Computed values

Q: What does PBEsol give for ordered Li2Zr0.5Ti0.5SiO5 (P4mm) (+2.4% (001) biaxial strain)?
A: The volume per atom is 11 A^3/atom.

Task: estimate the LDA result for Ti2CS2 (I4/mmm).
Answer: formation energy from the elements -0.8 eV per atom

Task: estimate the vdW-DF-cx result for YLuO3 (R32).
Answer: formation energy from the elements -3.8 eV per atom

Task: estimate the r²SCAN result for TaGe (P63/mmc).
Answer: density of states within about 0.2 eV of the Fermi energy 0.794 states/eV per atom and average Fermi velocity 4.338 10⁵ m/s

Q: What does PBE+U give for InIrEu (Pnma)?
A: The largest atomic spin magnetic moment is 6.710 μB.

Task: estimate the PBE result for ordered Cs0.5Rb0.5SnBr3 (P4/mmm).
Answer: volume per atom 41 A^3/atom

Measurements on unstrained WSe2 (P63/mmc) find a volume of 20.26 Å³/atom (diffraction).
Task: estimate the PET-OMAD-S+D3(BJ) (machine-learned potential) result for 2H-tungsten(IV) selenide (-1% (0001) biaxial strain).
Answer: volume per atom 19 A^3/atom

In the lab, AlN (F-43m) shows a highest zone-centre phonon of 646 cm⁻¹ (film, infrared spectroscopic ellipsometry).
Q: What does PBEsol give for wurtzite aluminium nitride (-2% (0001) biaxial strain) (remark: without LO-TO splitting)?
A: The ω_max(Γ) is 733 cm^-1.

Q: What does vdW-DF give for WTiO5 (Amm2)?
A: The density of states within about 0.2 eV of the Fermi energy is 0.084 states/eV per atom.

Task: estimate the Stillinger-Weber (force field) result for Hg2STe (P3m1) (+2% uniaxial strain along [0001], other dimensions held).
Answer: lowest optical phonon frequency at Γ (imaginary shown as negative) 45.21 cm^-1

Q: What does rVV10 give for PtGeSe2 (P4mm)?
A: The volume per atom is 23 A^3/atom.

Measurements on SnSSe (alloy, P-3m1) find a band gap of 1.59 eV (nanostructure, diffuse reflectance).
Q: What does GW (G0W0 from PBE) give for Janus SnSSe (P3m1) (-0.5% biaxial strain in the (0001) plane)?
A: The theoretical E_gap is 1.3 eV.

Task: estimate the LAK result for GeSc4Te7 (P-3m1) (-0.8% (0001) biaxial strain).
Answer: CBM effective mass 0.63 m0

Task: estimate the MACE-MPA-0 (machine-learned potential) result for SnTiSr2O6 (P4/mmm) (under uniaxial strain of -0.5% in the [100] direction).
Answer: volume per atom 13 A^3/atom

Q: What does PBEsol give for AlBN2 (R3m)?
A: The formation energy from the elements is -1.1 eV per atom.

Experiment gives unstrained SiC (phase not stated) an electron mass of 0.6 m_e.
Task: estimate the RPBE result for 21R-SiC (R3m) (+2% biaxial strain in the (0001) plane, other dimensions held).
Answer: CBM effective mass 0.43 m0